First-principles data

## TlMg2SbTe4 in R-3m
HSE06 results
calculated least direct gap: 0.52 eV
calculated band gap with spin-orbit coupling: 0.15 eV

## BiKS2 in C2/c, No. 15
r2SCAN+rVV10 results
calculated band gap: 1.68 eV
measured: BiKS2 (R-3m): band gap = 1.55 eV (powder, diffuse reflectance)

## Al5CuSe8 in F-43m, No. 216
DD-r2SCANH with spin-orbit coupling results
excess of the least direct gap over the band gap by DD-r2SCANH: 0.00 eV

## Ca2AsH in P4/nmm, No. 129
the Wannier-Mott model (on r2SCAN's masses and permittivity) results
radius of the exciton by the Wannier-Mott model: 6.3 Å
binding energy of the exciton by the Wannier-Mott model: 0.150 eV

## BrF3 in P212121
r2SCAN+D4 results
calculated least direct gap: 3.14 eV

## CaSr3Sb2O in Immm, No. 71
r2SCAN results
formation energy: -1.85 eV/atom

## ZnCuCaP2 in P3m1, No. 156
r2SCAN+rVV10 results
least plasma energy over polarisations: 2.59 eV
share of sunlight that a flat surface absorbs: 60 %
plasmonic quality −ε1/ε2 at 633 nm: 0.00
reflectance at 633 nm: 8 %

## BaTeS3 in P2_1/m, No. 11
r2SCAN with independent particles and HSE06's gap results
electronic permittivity by independent particles: 5.60
spread of the onset of absorption between polarisations: 0.34 eV
limiting solar efficiency of a film 500 nm thick: 5.4 %
absorption coefficient at 589 nm: 0.00 per μm

## Nb4Rb2O5F2 in I4/mmm, No. 139
isotropic Eliashberg theory in PBEsol results
superconducting temperature by isotropic Eliashberg theory: 0.0 K

## BaRbOF in P4/mmm, No. 123
r2SCAN+rVV10 results
density: 5.06 g/cm³
energy above competing phases: 77 meV/atom
cohesive energy: 4.49 eV/atom

## ZrTcGa in Imma
PBEsol with the coupling to phonons results
Sommerfeld coefficient γ: 6.41 mJ/(mol K²)

## Pb2GaNbO6 in Amm2
HSE06 results
calculated least direct gap: 3.24 eV
calculated band gap with spin-orbit coupling: 3.22 eV

## AuYbSi in Imm2, No. 44
r2SCAN results
plasma energy in r2SCAN: 3.18 eV
resistivity at 300 K of a square wire 8 nm wide in r2SCAN: 36.1 μΩ cm
phonon-limited resistivity at 77 K by Ziman's formula: 3.65 μΩ cm
rise of the phonon-limited resistivity with temperature at 300 K in r2SCAN: 0.365 % per K
Drude lifetime of the electrons at 300 K in r2SCAN: 21.8 fs
ratio of the highest to the lowest resistivity by direction in r2SCAN: 1.38

## SnCs2Sb2 in Ibam, No. 72
r2SCAN results
electronic permittivity: 6.47

## SnRuPa in Pnma, No. 62
r2SCAN results
energy above competing phases: 31 meV/atom
states at Fermi level: 0.89 per eV per atom

## CuYbSi in P6_3/mmc, No. 194
r2SCAN results
formation energy: -0.57 eV/atom

## NaSiPS in I212121
HSE06 results
calculated band gap: 2.51 eV

## PtBaSb in P-6m2, No. 187
r2SCAN+rVV10 results
ratio of the second-greatest to the greatest of the three principal plasma energies: 1

## pseudowollastonite-type BaGeO3
r2SCAN, averaged at 300 K results
mean hole mass: 13.40 mₑ

## TiLi2Rb2S4 in C222, No. 21
the Bethe-Salpeter equation (on r2SCAN's bands) results
binding energy of the lowest singlet exciton by the Bethe-Salpeter equation: 1.350 eV
height of the first bright exciton above the lowest singlet: 298 meV
total oscillator strength of the first bright exciton: 0.30 per nm³
best-polarised oscillator strength of the first bright exciton: 0.9 per nm³
height of the lowest singlet exciton above the lowest triplet: 144.8 meV

## WLi4O5 in P-1, No. 2
r2SCAN+U results
volume: 8.9 Å³/atom

## CrP2 in I4/mcm, no spin
r2SCAN results
volume: 12.6 Å³/atom

## Co2NbYGe2Si2 in Immm, No. 71
r2SCAN, from the Fermi surface results
mean plasma frequency: 2.67 eV

## chalcopyrite CdSiAs2, temperature: 300, grain: 50
Boltzmann equation in PET-MAD (on a structure that the potential relaxed and DFT didn't) results
mean lattice thermal conductivity at 300 K by the Boltzmann equation in a learned potential: 8.50 W/(m K)
lattice thermal conductivity in its best direction at 300 K by the Boltzmann equation in a learned potential: 8.80 W/(m K)
lattice thermal conductivity in its worst direction at 300 K by the Boltzmann equation in a learned potential: 8.10 W/(m K)
ratio of the best direction's lattice thermal conductivity to the worst's at 300 K by the Boltzmann equation in a learned potential: 1.08
mean lattice thermal conductivity with one isotope of each element at 300 K by the Boltzmann equation in a learned potential: 8.70 W/(m K)
mean width of the phonons, as a share of their frequency, at 300 K by the Boltzmann equation in a learned potential: 0.9 %

## Sn3SeS2 in Pnma
DD-r2SCANH with spin-orbit coupling results
calculated band gap: 1.37 eV

## ZrPdCl8 in P2, No. 3
HSE06+D3 results
calculated least direct gap: 2.41 eV
density: 3.18 g/cm³
energy above competing phases: 42 meV/atom

## Cu2Ca2I in P-6m2, No. 187
r2SCAN+rVV10, from the optical spectrum results
plasma energy of the free electrons: 4.08 eV

## IrV2B2 in P4/mbm, No. 127, wavelength: 633, thickness: 10
PBEsol, from the optical spectrum results
plasma energy of the free electrons: 3.54 eV

## Ba2N in R-3m, No. 166
PBEsol results
logarithmic mean energy of the phonons that couple: 15.9 meV
London penetration depth without defects: 109 nm
coherence length without defects: 150 nm
spread of the superconducting gap over the Fermi surface: 65 %
product of λ and the phonons' mean square energy: 258 meV²

## PtCaGe in P2_13, No. 198
r2SCAN results
density: 7.59 g/cm³
energy above competing phases: 37 meV/atom
cohesive energy: 4.82 eV/atom
states at Fermi level: 0.19 per eV per atom

## AcBaTe2 in P6_3/mmc, No. 194
PBEsol results
formation energy: -1.64 eV/atom

## double perovskite AgCs2SbCl6 in Fm-3m, No. 225
r2SCAN results
electron effective mass: 0.37 m_e